## Mg4La2AuAg (Amm2)
PET-MAD-S 1.6 (machine-learned potential) results
average volume per atom: 25 Å³/atom

## Ag2SnBiTe4 (P2/m)
r2SCAN results
average volume per atom: 29 Å³/atom

## PtNiCu2Al6 (P3m1), (0001) biaxial strain, ε = +1%
EAM (force field) results
average volume per atom: 16 Å³/atom

## 3R-tungsten(IV) sulfide
PET-MAD-S 1.6+D3(BJ) (machine-learned potential) results
average volume per atom: 18 Å³/atom
experiment: volume 17.74 Å³/atom (diffraction)

## alpha-diarsenic tritelluride (C2/m)
PET-OMat-S+D3(BJ) (machine-learned potential) results
average volume per atom: 28 Å³/atom
experiment: volume 28.25 Å³/atom (diffraction)

## VMo2TaSe8 (P3m1), -0.75% uniaxial strain along [11-20]
r2SCAN+rVV10 results
average volume per atom: 21 Å³/atom

## MgYPd4SnPb (C2/m), at 5 GPa
r2SCAN results
average volume per atom: 18 Å³/atom

## LiPtSn (F-43m)
r2SCAN results
average volume per atom: 19 Å³/atom

## Ba2CaNb3O9 (P-3m1)
r2SCAN results
average volume per atom: 13 Å³/atom

## Ti5Ni6Al (Immm)
MACE-MPA-0 (machine-learned potential) results
average volume per atom: 13 Å³/atom

## Zn4O3S (I-42m)
PBEsol results
average volume per atom: 13 Å³/atom

## CH6N4O4 (P2_1/c), at a pressure of 6 GPa
rVV10 results
average volume per atom: 7 Å³/atom
experiment: CH6N4O4 (P21/c) at ambient pressure: volume 9.09 Å³/atom (296 K, diffraction)